Simulation summary

Task: estimate the r2SCAN+SOC result for a (100)-oriented surface of AuCu2Zn (space group #139) (5.6 Å slab).
Answer: electron work function 4.6 eV

Task: estimate the DFT-HSE06 result for a (100) slab of Pt2Pd3Zn2 (thickness ≈ 13 Å, indices referred to the ordered cell, Ni substituted for the outermost Pd).
Answer: electron work function 4.5 eV

Q: What does r2SCAN+SOC give for the (100) surface of BaIr4In6 (space group I-42m) (10.5 Å film)?
A: The electron work function is 4.1 eV.

Q: What does DFT-r2SCAN give for a (10-10)-oriented surface of Pt2In3 (space group #164) (11.8 Å slab)?
A: The electron work function is 4.6 eV.

Task: estimate the HISS result for a (11-20)-oriented surface of BaMg2Zn2Ge2 (space group #166) (11.2 Å slab) (remark: doubtful: this k-mesh is coarse for a metal).
Answer: electron work function 3.3 eV

Q: What does r2SCAN+SOC give for a (100)-oriented surface of PdPtGe (space group #119) (9.9 Å slab)?
A: The electron work function is 4.9 eV.

Q: What does rev-vdW-DF2 give for the (100) surface of YAg8 (space group I4/mmm) (8.8 Å film)?
A: The electron work function is 4.6 eV.

Q: What does DFT-PBEsol give for a (11-20)-oriented surface of ordered Sr0.5Ca0.5Si2 (space group #164) (5.9 Å slab)?
A: The electron work function is 3.8 eV.

Q: What does BEEF-vdW give for a (010)-oriented surface of IrSi (space group #14) (15.9 Å slab)?
A: The electron work function is 5.0 eV.
Experimentally, IrSi (Pnma) has a work function of 5.08 eV (photoemission in UHV).

Q: What does DFT-HSE06 give for a (001)-oriented surface of YRu4Sn6 (space group #121) (9.8 Å slab)?
A: The electron work function is 4.8 eV.

Task: estimate the DFT (LDA) result for the (110) surface of Zr3Fe2Ir (space group P4/mmm) (9.0 Å film) (remark: doubtful).
Answer: electron work function 3.7 eV

Q: What does r2SCAN+SOC give for a (100)-oriented surface of MgGa2Al2 (space group #139) (6.2 Å slab) (remark: doubtful)?
A: The electron work function is 4.5 eV.

Task: estimate the DFT-r2SCAN result for the (010) surface of Ti4Mo3 (space group Cm) (4.7 Å film).
Answer: electron work function 3.5 eV

Task: estimate the DFT-PBEsol result for a (100) film of CaPdNiP2 (about 8 Å thick).
Answer: electron work function 4.0 eV

Q: What does DFT-PBEsol give for a (100)-oriented surface of Cr2MnZnF8 (space group #12) (6.8 Å slab) (remark: not the ground state)?
A: The electron work function is 3.3 eV.

Task: estimate the DFT-PBEsol result for the (100) surface of Hf2TiNbN4 (space group I-4m2) (8.8 Å film).
Answer: electron work function 2.6 eV

Q: What does DFT-HSE06 give for the (010) surface of W4Mo4Cr (space group Fmmm) (14.0 Å film)?
A: The electron work function is 4.3 eV.

Q: What does DFT (LDA) give for a (100)-oriented surface of NbAs2 (space group #12) (4.1 Å slab)?
A: The electron work function is 5.2 eV.

Q: What does HSEsol give for a (10-10) slab of Hf6ZnSn2 (thickness ≈ 13 Å, indices referred to the ordered cell, In substituted for the outermost Sn)?
A: The electron work function is 4.1 eV.

Task: estimate the DFT (LDA) result for a (100)-oriented surface of GaAl4As2Sb3 (space group #119) (6.3 Å slab) (remark: doubtful).
Answer: electron work function 5.1 eV

Task: estimate the r2SCAN+SOC result for the (010) surface of IrIn (space group C2/m) (4.4 Å film).
Answer: electron work function 4.6 eV

Task: estimate the DFT-PBEsol result for a (101)-oriented surface of ordered IrIn0.2Al0.8 (space group #123) (8.8 Å slab).
Answer: electron work function 4.2 eV

Task: estimate the vdW-DF2 result for a (100)-oriented surface of V5Mo2 (space group #12) (9.0 Å slab).
Answer: electron work function 4.2 eV

Task: estimate the DFT-PBEsol result for the (10-10) surface of Mg6PtGa2 (space group P-62m) (20.1 Å film).
Answer: electron work function 3.9 eV

Task: estimate the DFT (LDA) result for a (11-20)-oriented surface of GaAl5 (space group #187) (8.5 Å slab).
Answer: electron work function 4.2 eV

Task: estimate the DFT-PBEsol result for a (110) slab of HfPd2In (about 10 Å thick, with magnesium in place of the outermost indium).
Answer: electron work function 4.1 eV

Task: estimate the DFT-PBEsol result for a (010) film of Ir2Pt (about 12 Å thick, with Rh for the outermost Ir).
Answer: electron work function 5.5 eV

Q: What does DFT-HSE06 give for the (100) surface of ScRhPtIn (space group I-4m2) (12.8 Å film)?
A: The electron work function is 4.0 eV.

Task: estimate the DFT-r2SCAN result for a (100)-oriented surface of RuCo2Ni2 (space group #12) (3.6 Å slab).
Answer: electron work function 4.8 eV

Task: estimate the DFT-HSE06 result for a sheet of HfZrTa2Se8.
Answer: electron work function 4.9 eV

Q: What does DFT-r2SCAN give for a (100) slab of AgAl (slab thickness ca. 9 Å, Miller indices {110} in the underlying cubic lattice, Sn substitution at the outermost Al positions)?
A: The electron work function is 4.2 eV.

Task: estimate the DFT-PBEsol result for the (001) surface of Co2Ag2Cu3 (space group C2/m) (11.8 Å film).
Answer: electron work function 4.2 eV